crystal & space group & case & method & remark & calculated direct band gap [eV] & expt. \\
\hline
tetragonal YSc2N3 & P4/mmm & -0.75% isotropic strain within the (100) plane & HSE06 & - & 0.853 & - \\
trigonal GaAl2SbAs2 & P3m1 & - & TPSS & doubtful: the gap is so narrow that the bands may be crossed or inverted & 0.099 & - \\
orthorhombic CdZnSSe & Pmc21 & uniaxial [010] strain of +2.4%, laterally clamped & PBE0@PBE & - & 2.638 & Cd0.5Zn0.5S0.5Se0.5 (wurtzite, P63mc): band gap = 2.45 eV (film, 300 K, optical transmission) \\
monoclinic Sc2NbSbO8 & Cm & - & PBEsol & - & 3.534 & - \\
tetragonal PbSrHfSnO6 & P4/mmm & - & mBJ & - & 3.821 & - \\
monoclinic Mg2LaTaO6 & C2/m & - & PBEsol & - & 3.219 & - \\
rhombohedral ScInGa2O6 & R3 & -1.5% isotropic strain within the (0001) plane & LDA & - & 3.342 & - \\
trigonal In2YAlN4 & P3m1 & +0.75% isotropic strain within the (0001) plane & mBJ & - & 1.714 & - \\
LiF2H & R-3m & - & HSE06 & - & 10.34 & - \\
orthorhombic H2TeO4 & P212121 & -1.5% isotropic strain within the (001) plane & SCAN & - & 2.311 & - \\
rhombohedral ScInO3 & R32 & -1.5% isotropic strain within the (0001) plane & r²SCAN & - & 3.769 & - \\
CdMg3O4 & P3m1 & +1.8% shear strain between [0001] and [11-20] & PBEsol+D3 & - & 1.092 & - \\